First-principles data

Compound, Space group, System, experiment, Functional, Result
KTlI2, "P-3m1, no. 164", -, -, RPBE, single-crystal elastic constant C13 7.28 GPa; single-crystal elastic constant C33 19.42 GPa; single-crystal elastic constant C44 6.06 GPa; Poisson's ratio (Hill) 0.307; longitudinal sound velocity v_l (polycrystalline) 2.030 km/s; aggregate shear-wave velocity V_S 1.071 km/s
ScAu2, "P6/mmm, no. 191", at 3 GPa, -, DFT-PBEsol, single-crystal elastic constant C13 78.94 GPa; single-crystal elastic constant C33 142.4 GPa; single-crystal elastic constant C44 21.78 GPa; Poisson's ratio (Hill) 0.430; longitudinal sound velocity v_l (polycrystalline) 3.456 km/s; aggregate shear-wave velocity V_S 1.212 km/s
Zn6Se5Te, "P3m1, no. 156", -, -, DFT-PBE, single-crystal elastic constant C13 29.32 GPa; single-crystal elastic constant C33 106.2 GPa; single-crystal elastic constant C44 21.43 GPa; Poisson's ratio (Hill) 0.293; longitudinal sound velocity v_l (polycrystalline) 4.117 km/s; aggregate shear-wave velocity V_S 2.226 km/s
MgCd3S2Se2, "P3m1, no. 156", -, -, DFT-r2SCAN, single-crystal elastic constant C13 39.22 GPa; single-crystal elastic constant C33 90.19 GPa; single-crystal elastic constant C44 14.06 GPa; Poisson's ratio (Hill) 0.363; longitudinal sound velocity v_l (polycrystalline) 4.097 km/s; aggregate shear-wave velocity V_S 1.899 km/s
BAlAsSb, R3m, -, -, DFT (LDA), single-crystal elastic constant C13 36.23 GPa; single-crystal elastic constant C33 199.4 GPa; single-crystal elastic constant C44 48.22 GPa
GaBAsSb, "R3m, no. 160", -, -, DFT-PBE, single-crystal elastic constant C13 27.79 GPa; single-crystal elastic constant C33 175.5 GPa; single-crystal elastic constant C44 46.90 GPa; Poisson's ratio (Hill) 0.201; estimated Vickers hardness (empirical correlation) 8.358 GPa; longitudinal sound velocity v_l (polycrystalline) 5.205 km/s
HfSiC2, P3m1, -, -, DFT-PBEsol, single-crystal elastic constant C13 107.0 GPa; single-crystal elastic constant C33 344.8 GPa; single-crystal elastic constant C44 5.83 GPa; Poisson's ratio (Hill) 0.397
InGaAlP3, "P63mc, no. 186", -, -, DFT-r2SCAN, single-crystal elastic constant C13 38.26 GPa; single-crystal elastic constant C33 175.6 GPa; single-crystal elastic constant C44 36.39 GPa; Poisson's ratio (Hill) 0.264; estimated Vickers hardness (empirical correlation) 6.773 GPa; longitudinal sound velocity v_l (polycrystalline) 6.065 km/s
Al3PAs2, "I-4m2, no. 119", -, -, LAK, single-crystal elastic constant C13 54.26 GPa; single-crystal elastic constant C33 126.0 GPa; single-crystal elastic constant C44 63.85 GPa; Poisson's ratio (Hill) 0.232; estimated Vickers hardness (empirical correlation) 7.646 GPa; longitudinal sound velocity v_l (polycrystalline) 6.725 km/s
Al2PAs, "R3m, no. 160", -, -, DFT-PBE, single-crystal elastic constant C13 37.29 GPa; single-crystal elastic constant C33 149.2 GPa; single-crystal elastic constant C44 38.15 GPa; Poisson's ratio (Hill) 0.257; estimated Vickers hardness (empirical correlation) 6.533 GPa; longitudinal sound velocity v_l (polycrystalline) 6.643 km/s
TiMoRu2, "P4/mmm, no. 123", -, -, DFT-PBEsol, single-crystal elastic constant C13 211.5 GPa; single-crystal elastic constant C33 367.5 GPa; single-crystal elastic constant C44 117.8 GPa
Sc3In2N5, I4/mmm, -, -, DFT-PBE, single-crystal elastic constant C13 119.1 GPa; single-crystal elastic constant C33 291.2 GPa; single-crystal elastic constant C44 133.8 GPa; Poisson's ratio (Hill) 0.231; longitudinal sound velocity v_l (polycrystalline) 7.569 km/s; aggregate shear-wave velocity V_S 4.476 km/s
Y2AgGa, "P4/mmm, no. 123", -, -, DFT-PBE, single-crystal elastic constant C13 53.27 GPa; single-crystal elastic constant C33 98.89 GPa; single-crystal elastic constant C44 40.04 GPa; Poisson's ratio (Hill) 0.292; longitudinal sound velocity v_l (polycrystalline) 4.169 km/s; aggregate shear-wave velocity V_S 2.260 km/s
ZrTiN2, "P4/mmm, no. 123", -, -, DFT-PBEsol, single-crystal elastic constant C13 111.4 GPa; single-crystal elastic constant C33 613.3 GPa; single-crystal elastic constant C44 138.8 GPa; Poisson's ratio (Hill) 0.241; longitudinal sound velocity v_l (polycrystalline) 8.852 km/s; aggregate shear-wave velocity V_S 5.173 km/s
TaNbC2, "P4/mmm, no. 123", -, -, DFT-PBEsol, single-crystal elastic constant C13 105.9 GPa; single-crystal elastic constant C33 804.9 GPa; single-crystal elastic constant C44 192.1 GPa
chalcopyrite MgSnAs2, I-42d, -, -, r²SCAN+D3(BJ), single-crystal elastic constant C13 46.35 GPa; single-crystal elastic constant C33 76.07 GPa; single-crystal elastic constant C44 35.76 GPa; Poisson's ratio (Hill) 0.306; longitudinal sound velocity v_l (polycrystalline) 4.479 km/s; aggregate shear-wave velocity V_S 2.370 km/s
CuSn, "P63/mmc, no. 194", on the lattice of AuSn, -, DFT-PBEsol, single-crystal elastic constant C13 9.56 GPa; single-crystal elastic constant C33 43.75 GPa; single-crystal elastic constant C44 20.23 GPa; Poisson's ratio (Hill) 0.203; longitudinal sound velocity v_l (polycrystalline) 2.738 km/s; aggregate shear-wave velocity V_S 1.672 km/s
delta′-NbN, P63/mmc, -, "NbN (hexagonal epsilon-NbN, P63/mmc): Poisson's ratio = 0.272 (ceramic, 300 K, ultrasonic interferometry), longitudinal speed of sound = 8.77 km/s (ceramic, 300 K, ultrasonic interferometry), transverse speed of sound = 4.91 km/s (ceramic, 300 K, ultrasonic interferometry)", DFT-PBE, single-crystal elastic constant C13 162.9 GPa; single-crystal elastic constant C33 619.3 GPa; single-crystal elastic constant C44 192.8 GPa; Poisson's ratio (Hill) 0.244; longitudinal sound velocity v_l (polycrystalline) 8.347 km/s; aggregate shear-wave velocity V_S 4.857 km/s
IrRhAl2, "P4/mmm, no. 123", -, -, DFT-PBEsol, single-crystal elastic constant C13 180.8 GPa; single-crystal elastic constant C33 328.5 GPa; single-crystal elastic constant C44 129.6 GPa; Poisson's ratio (Hill) 0.301; longitudinal sound velocity v_l (polycrystalline) 5.831 km/s; aggregate shear-wave velocity V_S 3.112 km/s
ZnO, P63mc, -, "ZnO (hexagonal, point group 6mm, P63mc): longitudinal speed of sound = 6400 m/s, or 6.4 km/s (single crystal, extensional mode); ZnO (wurtzite, P63mc): Poisson's ratio = 0.35 (Voigt average from measured single-crystal stiffnesses), transverse speed of sound = 2.833 km/s (single crystal, 293 K, Hill average from single-crystal constants, ultrasonic pulse)", DFT-r2SCAN, single-crystal elastic constant C13 107.6 GPa; single-crystal elastic constant C33 234.3 GPa; single-crystal elastic constant C44 36.20 GPa; Poisson's ratio (Hill) 0.373; longitudinal sound velocity v_l (polycrystalline) 5.989 km/s; aggregate shear-wave velocity V_S 2.692 km/s
Al2AsSb, "R3m, no. 160", -, -, DFT-PBEsol, single-crystal elastic constant C13 33.09 GPa; single-crystal elastic constant C33 120.0 GPa; single-crystal elastic constant C44 29.00 GPa
Mg3Zn2O5, "R-3m, no. 166", -, -, DFT-PBEsol, single-crystal elastic constant C13 91.35 GPa; single-crystal elastic constant C33 326.5 GPa; single-crystal elastic constant C44 80.73 GPa
Pb2HfTiO6, R3m, -, -, DFT-PBEsol, single-crystal elastic constant C13 85.56 GPa; single-crystal elastic constant C33 217.3 GPa; single-crystal elastic constant C44 24.82 GPa; Poisson's ratio (Hill) 0.361; longitudinal sound velocity v_l (polycrystalline) 4.658 km/s; aggregate shear-wave velocity V_S 2.172 km/s
Pb3Si, "P-4m2, no. 115", -, -, DFT-PBEsol, single-crystal elastic constant C13 32.41 GPa; single-crystal elastic constant C33 47.64 GPa; single-crystal elastic constant C44 9.09 GPa; Poisson's ratio (Hill) 0.387; longitudinal sound velocity v_l (polycrystalline) 2.528 km/s; aggregate shear-wave velocity V_S 1.084 km/s